Computed values

formula	space group	system	theory	remark	volume per atom [Å^3/atom]	expt.
RbMgCrCl₆	P312	antiferromagnetic order between adjacent (101̄0) planes	PBEsol	-	27.5	-
Cd3S2Te	Cm	+3% biaxial strain in the (001) plane	Stillinger-Weber (force field)	-	28.8	-
ZnSiP₂	Pna2₁	-	HSE06	-	19.1	-
LiMgSeH	R3̄m	-	PET-OMat-S (machine-learned potential)	-	18.6	-
AgZnNbO₄	I4̄	(001)-plane biaxial strain: -1.5%	HSE06	-	16.8	-
FrAgCu₂S₂	C2/m	-	BEEF-vdW	-	31.8	-
NaNiTl₂F₆	I4/mmm	-	PBEsol	-	14.5	-
HfRhPb	Pnma	-	HSE06	-	20.1	-
Co₃Sn₄	C2/m	antiferromagnetic order between adjacent (010) planes	PBEsol	-	17.2	-
TaPd₇	I4/mmm	(110)-plane biaxial strain: +1.5%	r²SCAN	-	15.4	-
BaTiPb₂O₆	F4̄3m	-	HSE06	-	13.7	-
Mn₂Co₄SiGe	P4/mmm	(001)-plane biaxial strain: -1%	r²SCAN	-	11.1	-
Al₄B₂N₂As₃P	P1	-	PBEsol	-	14.8	-
Sc₂BiSbSe₆	Cm	-	r²SCAN+D3(BJ)	-	25.9	-
CrIn₁₂	Im3̄	-	HSE12s	not the ground state; doubtful	25.6	-
PtVMoS₆	Cm	1 GPa	rev-vdW-DF2	-	17.1	-
Zn₂Cd₂S₃Se	Pmm2	-	WC	-	22.5	-
cubic CaSiO₃ perovskite	-	(001)-plane biaxial strain: -1.5%	r²SCANh	-	8.9	unstrained CaSiO3 (P-1): volume 12.56 Å³/atom (diffraction)
WTi₂IrO₈	Cmm2	20 GPa	r²SCAN	-	10.1	-
3R-TaSe₂	-	-	r²SCAN+D3(BJ)	-	22.1	TaSe2 (P63/mmc): volume 21.67 Å³/atom (diffraction)
CuCo₅	Cmmm	(100)-plane biaxial strain: +1.5%	r²SCAN	-	11.1	-
Pb₂CdSTe₂	I4/mmm	-	PBEsol	-	29.9	-
1T-PdSe₂	-	-	PET-OMat-S (machine-learned potential)	-	20.7	PdSe2 (Pbca): volume 21.20 Å³/atom (diffraction)
Si₃C₂Sn	P3m1	8 GPa	HSE06	-	14.3	-